| formula | space group | system | experimental value | functional | atomic volume [Å³/atom] |
|---|---|---|---|---|---|
| tetragonal BaGaSr2 | P4mm, no. 99 | - | - | DFT (r2SCAN) | 44 |
| hexagonal Ge5Sn | P63mc, no. 186 | - | - | DFT-PBEsol | 25 |
| orthorhombic BIn3P3Sb | Amm2, no. 38 | - | - | hybrid DFT (HSE06) | 24 |
| rhombohedral Bi3InSe6 | R3m, no. 160 | - | - | optB88-vdW | 29 |
| tetragonal CuMoNi2 | I4/mmm, no. 139 | - | - | PET-OMat-S (machine-learned potential) | 12 |
| tetragonal Ni2SrZr | P4/mmm, no. 123 | - | - | DFT-PBEsol | 19 |
| monoclinic Cu5Sn | C2, no. 5 | - | - | DFT-PBEsol | 13 |
| Zr2WMo3N6 | P312 | - | - | r2SCAN+SOC | 11 |
| full-Heusler HfPd2Sn | - | - | - | DFT (r2SCAN) | 18 |
| trigonal ordered Hg0.375Cd0.625S0.625Se0.375 | P3m1, no. 156 | - | - | DFT (r2SCAN) | 27 |
| MgGeN2 | R-3m | -1% biaxial strain in the (10-10) plane | - | DFT-PBEsol | 9 |
| Cu2CdSnSSe3 | Cm | - | - | DFT (r2SCAN) | 24 |
| SnWS4 | P-6m2 | - | - | rVV10 | 21 |
| Ag3BiSe4 | C2/m | - | - | DFT (LDA) | 22 |
| BaZrN2 | P4/nmm | at 8 GPa | - | PET-OMat-S (machine-learned potential) | 17 |
| monoclinic AgIn2LiS2Se2 | C2, no. 5 | - | - | DFT-PBEsol | 25 |
| rhombohedral ClCsF6 | R-3m, no. 166 | +2% [11-20] uniaxial strain | - | hybrid DFT (HSE06) | 19 |
| monoclinic CoFe2Mn2Pd | P2/m, no. 10 | - | - | optPBE-vdW | 13 |
| Mg2Hf5Zr3Zn2 | Imm2 | - | - | hybrid DFT (HSE06) | 22 |
| tetragonal Ni2Ta2Y | I4/mmm, no. 139 | - | - | DFT (r2SCAN) | 18 |
| rhombohedral GaIn3N7Sc3 | R3m, no. 160 | (0001) plane strained biaxially by +1% | - | DFT-PBEsol | 12 |
| TlCu3SeS | C2/m | - | - | DFT-PBEsol | 18 |
| Sr2SnS3Se | Ama2 | - | - | r2SCAN+rVV10 | 28 |
| rhombohedral Cl6SnZn | R-3, no. 148 | - | - | SevenNet-l3i5 (machine-learned potential) | 24 |
| LaCu2BiO2Te2 | P4mm | - | - | MS-B86bl | 20 |
| rhombohedral Cs4IP | R-3m, no. 166 | - | - | DFT (r2SCAN) | 57 |
| tetragonal Co4Fe3Ge | P4/mmm, no. 123 | at 2 GPa | - | PET-OMat-S (machine-learned potential) | 12 |
| SrPdIrGe2 | I-4m2 | - | - | HSEsol+SOC | 19 |
| CsRbAgCl7 | I-4m2 | - | - | DFT (r2SCAN) | 31 |
| rhombohedral Mg2O7Zn5 | R3m, no. 160 | - | - | DFT (r2SCAN) | 12 |
| YNbO4 | F-43m | - | YNbO4 (C2/c): volume = 12.36 Å³/atom (diffraction) | hybrid DFT (HSE06) | 32 |
| orthorhombic LaMgNO | Pmc21, no. 26 | - | - | DFT (LDA) | 16 |